Computed values

r²SCAN gives PbTiO3 in Amm2 a mass per unit volume of 8.004 g/cm3, an average distance from each atom to its closest neighbor of 1.989 Å, an a-axis length of 3.908 Å, a b lattice parameter of 5.621 Å, a c of 5.725 Å and an average distance from the Ti site to its 6 nearest neighbors of 2.001 Å. In the lab, PbTiO3 (P4mm) shows a density of 7.9 g/cm³ (single crystal).

WC predicts that TiNb2C3 in P-3m1, #164 (remark: doubtful: it includes the strain energy of another functional's geometry) has an enthalpy of formation of -0.78 eV atom⁻¹.

MACE-MPA-0 (machine-learned potential) gives GaFe3Mn3Ge in P4mm, #99 a B_0 of 108 GPa.

MACE-MPA-0 (machine-learned potential) gives AgSbTi2O6 in R3, #146 (-0.75% biaxial strain in the (0001) plane) a strain energy E_s of 0.858 meV/atom and a ⟨σ_∥⟩ (tension positive) of -1.271 GPa.

PET-OMat-S (machine-learned potential) predicts that B2 RhY has a V/N of 20.2 Å3/atom. Experimentally, it has a volume of 19.77 Å³/atom (diffraction).

WC predicts that L12 InAg3 (+1.6% biaxial strain in the (111) plane) has a density of electronic states g(E) within roughly 0.2 eV on either side of the Fermi level of 0.319 states/eV per atom and an average Fermi velocity of 11.64 10⁵ m/s.

PBE gives Cr4MgO8 in F-43m, #216 a net spin moment of 0.77 μB/atom.

revTPSS gives VTi3O8 in Immm, #71 (+1% uniaxial strain along [010]) (remark: doubtful) a density of electronic states g(E) within roughly 0.4 eV on either side of the Fermi level of 0.260 states/eV per atom and a spin polarization P close to the Fermi level of 94.77 %.

optB86b-vdW predicts that Ga5CoHf in P4/mmm, #123 has a V/N of 15.8 Å3/atom.

PET-MAD-S 1.6 (machine-learned potential) predicts that beta-silicon nitride (started as P63/m) has an energy relative to the P31c phase of -1.60 meV/atom.

PBEsol predicts that GaAl4P2Sb3 in R3m has a V/N of 25.4 Å3/atom.

r²SCAN gives AlIn2N3 in I-4m2, #119 a B_0 of 161 GPa.

PBE predicts that ZnMn2CdTe4 in R3m, #160 (remark: doubtful: the gap is so narrow that the bands may be inverted) has a hole effective mass (harmonic mean over directions) of 0.170 m₀.

GFN1-xTB (tight binding) gives 4H-silicon carbide (started as P63mc) a V/N of 11.3 Å3/atom. In experiments on SiC (27-layer polytype, R3m), the volume is 10.34 Å³/atom (diffraction).

PBEsol predicts that SnVTe4 in P3m1, #156 has a density of electronic states g(E) within roughly 0.2 eV on either side of the Fermi level of 0.756 states/eV per atom, a spin polarization P close to the Fermi level of 52.09 % and a max. atomic spin moment m_s of 1.634 Bohr magnetons.

HSE06 predicts that a sheet of CuO (remark: doubtful: this k-mesh is coarse for a metal) has a work function φ of 5.11 eV.

PBE gives Ti3ZrO8 in Cm, #8 a minimum first-shell distance around O of 1.770 Å and a distance from oxygen to the furthest atom in its first coordination sphere of 2.202 Å.

PBE predicts that VTl2CS in P-6m2, #187 (no spin) (remark: doubtful: it includes the strain energy of another functional's geometry) has a relative energy vs. FM start of 29.35 meV per V atom.

r²SCAN predicts that TaW2N3 in R32 (+2% biaxial strain in the (0001) plane) has a V/N of 10.7 Å3/atom.

PBE+U predicts that Cu7Rh4Gd3Dy10 in R3m, #160 has a V/N of 22.9 Å3/atom.

PBEsol gives a freestanding sheet of Sc3BiSeTe5 an a-axis length of 3.917 Å, a b lattice parameter of 14.73 Å, an average distance from each atom to its closest neighbor of 2.804 Å and a separation of the outermost nuclei along the surface normal of 7.557 Å.

CHGNet 0.3.0 (machine-learned potential) predicts that Ni2La in P6/mmm, #191 has a V/N of 18.9 Å3/atom. As measured, Ni2La (Fd-3m) has a volume of 16.29 Å³/atom (diffraction).

PBE+U gives HfMnRbF7 in Cmcm, #63 a V/N of 15.7 Å3/atom.

PBEsol predicts that Al2GaInN4 in P3m1, #156 has a conduction-band effective mass of 0.18 m₀.

PBE+U predicts that CoFe3Cs4F12 in R-3m, #166 has an enthalpy of formation of -2.73 eV atom⁻¹.

PET-OMat-S (machine-learned potential) predicts that CoIr2Si6 in I4/mmm has an elastic stiffness constant C44 of 41.90 GPa.

PBE gives NiAgAsBr in R3m, #160 a mass per unit volume of 6.587 g/cm3, an average distance from each atom to its closest neighbor of 2.529 Å, an a-axis length of 3.578 Å, a c of 21.93 Å and an average distance from the Br site to its 4 nearest neighbors of 2.618 Å.

PBEsol predicts that NiCoFeMn in Pmmm, #47 has a density of electronic states g(E) within roughly 0.2 eV on either side of the Fermi level of 0.891 states/eV per atom, a spin polarization P close to the Fermi level of -61.35 % and a max. atomic spin moment m_s of 3.168 Bohr magnetons.

PET-OMAD-S (machine-learned potential) predicts that Zn4S3O in Cm (+1.2% biaxial strain in the (010) plane) has a strain energy E_s of 2.349 meV/atom and a ⟨σ_∥⟩ (tension positive) of 1.810 GPa.

LDA predicts that Cr3Hf2CN4 in R-3m, #166 (on the lattice of Hf2Ti3CN4) has a net spin moment of 0.80 μB/atom.

PBEsol gives ZrCrN2 in P-3m1 (remark: not the ground state) a mass per unit volume of 6.846 g/cm3, an average distance from each atom to its closest neighbor of 2.142 Å, an a-axis length of 3.006 Å, a c of 5.306 Å and an average distance from the Cr site to its 6 nearest neighbors of 2.095 Å.

PBE predicts that NbBa2LaO6 in P4/mmm, #123 has an enthalpy of formation of -2.83 eV atom⁻¹.